Within DFT-r2SCAN, HgCr2O4 (mercury chromite) (No. 141) (-3% biaxial (100) strain at constant perpendicular cell length) is found to have a maximum local spin moment of 2.383 μB and a mean biaxial stress (tension positive) of -13.30 GPa. In experiments on HgCr2O4 (Fd-3m), the ordered moment is 1.74 μB (for Cr, assuming a single magnetic phase, at a low temperature, by neutron diffraction, on a polycrystal). MoBr4 (C2/m) (+1.6% uniaxial strain along [001], other dimensions held) was studied in DFT (LDA), where its maximum local spin moment equals 0.000 μB. Within DFT-HSE06, Cr2Te2BrI (No. 25) (spins antiparallel between neighbouring (110) planes) is found to have a maximum local spin moment of 3.299 μB. Within DFT (LDA), ZnMoF6 (No. 148) is found to have a maximum local spin moment of 1.596 μB. W2VS4Se2 (No. 156) (spins antiparallel between neighbouring (0001) planes) was studied in r2SCAN+D3(BJ), where its maximum local spin moment equals 1.024 μB. Within DFT-HSE06, NaVO2 (P2/c) is found to have a maximum local spin moment of 1.800 μB. In experiments on NaVO2 (C2/m), the ordered moment is 0.98 μB (powder, for V). Within DFT-PBEsol, V2OH2F2 (No. 15) (applied [010]–[001] shear of +3.6%) is found to have a maximum local spin moment of 1.483 μB, a ΔE vs. the undeformed cell of 2.500 meV atom⁻¹ and a shear stress component of 2.082 GPa. FrCsMnF5 (No. 47) was studied in r2SCAN+rVV10, where its maximum local spin moment equals 3.406 μB.